Zr3PtNiAgAl3 in P-6 by MS2 → density of states within about 0.2 eV of the Fermi level 0.601 states/eV per atom
CaTiH6 in R-3m by DFT-HSE06 → theoretical smallest direct gap 1.089 eV
Ca5In4Al in P4/mmm by DFT-PBEsol → density of states within about 0.2 eV of the Fermi level 0.452 states/eV per atom, shear modulus (Hill average) 23.47 GPa, Young's modulus (Hill average) 58.63 GPa, elastic constant C11 51.90 GPa, elastic constant C12 33.04 GPa, elastic constant C13 32.40 GPa
Lu2S3 in R-3m, -1% biaxial strain in the (0001) plane by HSE06+D3 → theoretical band gap 3.1 eV [experiment: unstrained Lu2S3 (R-3c): band gap = 3.44 eV (295 K, optical absorption edge)]
CoNi3 in P4/nmm by MS0 (remark: doubtful: it includes the strain energy of another functional's geometry) → energy of formation 0.0 eV per atom
Zn2SnGeAsSb3 in P1 by DFT-PBEsol → lattice constant a 6.074 Å, lattice constant b 6.085 Å, lattice constant c 7.420 Å, density 5.642 g/cm³, mean distance to the nearest neighbour 2.539 Å, shortest distance from Sb to its first shell of neighbours 2.603 Å
Cs2PdNiH6 in P-3m1 by BLYP → theoretical smallest direct gap 0.382 eV
PtPdSi2 in P21/m by AM05 → theoretical band gap 0.0 eV
VSe2 in P-3m1, spins ferromagnetic by DFT (LDA) → volume 18 Å³ per atom
Pd7Au2 in P-31m by DFT-HSE06 → theoretical band gap 0.0 eV
In2GaAlAs4 in I-42m by DFT-PBEsol → theoretical smallest direct gap 0.256 eV
triclinic CuWO4, +2% uniaxial strain along [001] by DFT-PBEsol → volume 11 Å³ per atom [experiment: unstrained CuWO4 (P-1): volume = 11.02 Å³/atom (diffraction)]